DFT results

With LDA, we obtain for the (110) surface of Rh (Fm-3m) (13.4 Å film) a work function of 5.0 eV. Measurements on the (110) surface of Rh (Fm-3m) find a work function of 4.8 eV ((110) face).
Calculations on LaYAl₆ (112̄0) (P6̄m2, hexagonal) (16.1 Å film) with r2SCAN yield a work function of 3.7 eV.
With PBE, we obtain for Hf₂CO (101̄0) (R3̄m, rhombohedral) (4.7 Å film) a work function of 3.4 eV.
With PBEsol, we obtain for Ag (0001) (R3̄m, rhombohedral) (14.0 Å film) a work function of 4.5 eV. As measured, Ag (fcc, Fm-3m) has a work function of 4.26 eV.
Calculations on Ti₄CN₃ (110) (P4/mmm, tetragonal) (4.2 Å film) with r2SCAN yield a work function of 2.7 eV.
With PBE, we obtain for a (101̄0) slab of Ti (about 14 Å thick) a work function of 3.5 eV.
Calculations on Si₂CGe (112̄0) (R3m, rhombohedral) (5.1 Å film) with PBEsol yield a work function of 4.8 eV.
With PBE, we obtain for a sheet of PbSi4C4Sn (R3m) (1 layer) (remark: doubtful) a work function of 4.7 eV.
Calculations on the (100) surface of D023 ZrAl3 (I4/mmm) (6.0 Å film) with PBEsol yield a work function of 4.3 eV. Experiment gives ZrAl3 (phase not stated) a work function of 3.31 eV (1400 K, approximate).
With PBE, we obtain for YSc₅N₆ (100) (C2/m, monoclinic) (20.6 Å film) a work function of 3.8 eV.
With LDA, we obtain for a 2D sheet of WReMoS₆ a work function of 4.1 eV.
With PBEsol, we obtain for alpha-TiO (100) (C2/m, monoclinic) (7.9 Å film) a work function of 3.3 eV. As measured, TiO (phase not stated) has a work function of 4.7 eV (photoemission spectroscopy).